DFT results

formula	symmetry	experimental value	theory	remark	calculated band gap E_g [eV]
Bi1 P5	R3, #146	-	r2SCAN	-	1.47
Ba3 Li2 O8	P-1, #2	-	HSE06	-	4.31
BaTa2Se4	Pbcn	-	HSE06	-	0.91
Cs1 S2 Tb1	R-3m, #166	-	HSE06	4f levels left out	2.99
O8 P2 V3	P2_1/c, #14	-	HSE06	-	3.89
Al30 Mn1 O48 Si1	P1, #1	-	HSE06	-	4.95
Na4Ag2Se	I-42d	-	r2SCAN+rVV10	-	0.42
Ba4 O10 Sn3	Cmce, #64	-	r2SCAN	-	3.70
In1 La1 N2	Pbca, #61	-	HSE06	-	2.24
Ga4 Rh3	P4/mmm, #123	-	BEEF-vdW	-	0.00
Cu3 Nb1 O4	I-42m, #121	-	HSE06	-	1.38
half-Heusler HfCoSb	-	-	HSE06	-	1.48
SnGe3As4	P-6m2	-	r2SCAN+rVV10	-	0.00
CaMg2Te3	Pnnm	-	HSE06	-	2.71
Al1 Cs1 Si1 Ta8 Te8	P4, #75	-	r2SCAN+rVV10	without spin-orbit coupling	0.00
As1 O8 V1 Y2	I-4m2, #119	-	r2SCAN	-	3.84
Cu2 S2 Se1 Sn1	Cmc2_1, #36	-	HSE06	-	0.60
Ac1 Hf15 La1 O48 Sr15	P1, #1	-	r2SCAN0	-	6.55
O64 Po1 Sn7 Zr24	P-43m, #215	-	HSE06	-	4.50
spinel CdIn2Se4	-	CdIn2Se4 (P-42m): band gap 1.55 eV (photocurrent spectral response in a photoelectrochemical cell)	HSE06	-	1.14
AgAuV2O6	C2/c	-	r2SCAN+U	-	1.89
1T-TaSe2	-	TaSe2 (2H, P63/mmc): band gap 0 eV (a metal, no gap)	r2SCAN+rVV10	-	0.00
Ga1 O4 V1	P3_121, #152	-	r2SCAN+U	-	3.89
Ag2BeGeS4	Pc	-	HSE06	-	2.76